Simulation summary

crystal & space group & experiment & functional & volume [Å³ per atom] \\
\hline
K₃Mg(CO₃)(PO₄) & Pmmn, no. 59 & - & r2SCAN & 14 \\
TiTaMo₆ & P4/mmm, no. 123 & - & r2SCAN & 16 \\
LaAu₈Ga₄ & I4/mmm, no. 139 & - & r2SCAN & 18 \\
Ti₅Ga₃ & I4/mcm, no. 140 & Ti5Ga3 (P63/mcm): volume 16.55 Å³/atom (diffraction) & r2SCAN & 16 \\
CrFeNi₆ & P4/mmm, no. 123 & - & r2SCAN & 11 \\
K₂LiPuCl₅ & Cmc2₁, no. 36 & - & r2SCAN+U & 28 \\
TiCu₂Au & Fm-3m, no. 225 & - & r2SCAN & 14 \\
Ca₂NiVO₆ & P2₁/m, no. 11 & - & r2SCAN+U & 11 \\
CaAl₂Ge₂ & P-3m1, no. 164 & volume 21.68 Å³/atom (293 K, diffraction) & r2SCAN & 22 \\
Rb2MoO3(SeO3) & Pnma & volume 17.39 Å³/atom (diffraction) & r2SCAN & 17 \\
Fe₂TiIn & P4/mmm, no. 123 & - & r2SCAN & 15 \\
PdPt₁₂Sn₃ & P4/mmm, no. 123 & - & r2SCAN & 16 \\
CdPd₂(PO₄)₂ & Fddd, no. 70 & - & r2SCAN & 12 \\
Mg₆Ir₂Au & P-3m1, no. 164 & - & r2SCAN & 17 \\
C8H8N2O2S4Zn & P-1 & - & r2SCAN+rVV10 & 12 \\
HfGeSi & Cmcm, no. 63 & - & r2SCAN & 17 \\